Calculated properties

Calculations on hexagonal gadolinium sesquioxide (uniaxially strained by -1.5% along [1-100]) with PBEsol yield a volume of 13.8 Å³/atom. Experiment gives unstrained Gd2O3 (Ia-3) a volume of 15.80 Å³/atom (293 K, diffraction).

Calculations on SnSi3O8 in P3 with PBE yield an electron effective mass of 0.77 m_e.

Calculations on orthorhombic ordered BaCd0.5Hg0.5Te2 in Pmn21, orthorhombic with MACE-MPA-0 (machine-learned potential) yield a volume of 39.6 Å³/atom.

With r2SCAN, we obtain for orthorhombic VNiCu in Imm2, orthorhombic (uniaxially strained by -3% along [001]) a mean Fermi velocity of 4.062 10⁵ m/s.

Calculations on orthorhombic InCr2Fe3O9 in Cmcm, orthorhombic with PBE+U yield a largest spin moment on one atom of 4.240 μB.

Calculations on Ti in Im-3m with PBEsol yield a volume of 16.4 Å³/atom. Experiment gives it a volume of 17.68 Å³/atom (298 K, diffraction).

With r2SCAN, we obtain for orthorhombic MnSnBi in Fmmm, orthorhombic (ε_biax = -2.25% in the (010) plane, all other strains zero) a magnetic moment of 1.09 μB/atom.

With r2SCAN, we obtain for rhombohedral Ca7MnIr2O12 in R32, rhombohedral a largest spin moment on one atom of 4.360 μB.